Calculated properties

Crystal & Symmetry & System & Theory & Calculated band gap [eV] & measured \\
\hline
NiTa2O6 & P42/mnm & - & WC & 0.8 & - \\
tetragonal Hf$_{2}$RhZn(110) slab & P4/mmm, tetragonal & 11.6 Å thick & HSE & 0.0 & - \\
hexagonal LuRe$_{2}$(10$\bar{1}$0) slab & P6$_{3}$/mmc, hexagonal & 13.8 Å thick & HSE & 0.0 & - \\
hexagonal ScNb$_{2}$B$_{6}$(10$\bar{1}$0) slab & P6/mmm, hexagonal & 9.3 Å thick & r²SCAN & 0.0 & - \\
orthorhombic Ga$_{5}$PSb$_{4}$ & Imm2, orthorhombic & - & HSE & 0.7 & - \\
ZrTiO4 & P21 & - & GGA-PBEsol & 2.7 & ZrTiO4 (alloy, Pbcn): band gap = 3.65 eV (diffuse reflectance at room temperature) \\
InMnGaF6 & P312 & (11-20) surface, 5.4 Å film & HSE & 4.7 & - \\
monoclinic SbS$_{2}$ & C2/m, monoclinic & - & DSH & 1.8 & - \\
monoclinic ZrTi$_{2}$Sn$_{2}$S$_{10}$ & C2/m, monoclinic & - & DFT-LDA & 0.2 & - \\
tetragonal MgLaIrSi$_{2}$(100) slab & I$\bar{4}$m2, tetragonal & 8.2 Å thick & optB86b-vdW & 0.0 & - \\
MnP-type PdGe & Pnma & (110) surface, 6.1 Å film & r²SCAN & 0.0 & - \\
orthorhombic Ti$_{5}$In(100) slab & Cmmm, orthorhombic & 8.2 Å thick & HSE & 0.0 & - \\
AlIn3Ga6P10 & P1 & - & r²SCAN & 1.8 & - \\
Cu2Ge & P4/nmm & (001) surface, 11.9 Å film & r²SCAN & 0.0 & - \\
MgCd4Se5 & I-4 & (100) surface, 9.6 Å film & GGA-PBEsol & 0.8 & - \\
tetragonal Mg$_{2}$Rh$_{2}$Si(100) slab & P4/mbm, tetragonal & 6.1 Å thick & GGA-PBEsol & 0.0 & - \\
hexagonal RbZnP(11$\bar{2}$0) slab & P$\bar{6}$m2, hexagonal & 10.1 Å thick & DFT-LDA & 1.0 & - \\
tetragonal Mg$_{3}$Hg$_{2}$Se$_{5}$(100) slab & I$\bar{4}$m2, tetragonal & 6.4 Å thick & HISS & 2.2 & - \\
La3Pd2NiSn3 & P-62m & (10-10) surface, 19.7 Å film & HSE & 0.0 & - \\
tetragonal Y$_{4}$ScCu$_{5}$(110) slab & P4/mmm, tetragonal & 4.8 Å thick & HSE & 0.0 & - \\
cubic LiTaCoGa & F$\bar{4}$3m, cubic & - & HSE & 1.6 & - \\
rhombohedral Mo$_{2}$Ru$_{5}$ & R$\bar{3}$m, rhombohedral & - & optB88-vdW & 0.0 & - \\
trigonal Hf$_{2}$ZrS$_{3}$Se$_{3}$ & P31m, trigonal & nanosheet, layer number N = 1 & rVV10 & 0.8 & - \\
CsHg$_{2}$GaSe$_{4}$ & - & slab cut parallel to the (001) plane, film thickness ~9 Å, plane indexed on the ordered lattice, Cd replacing the outermost Hg atoms & HSE & 2.6 & - \\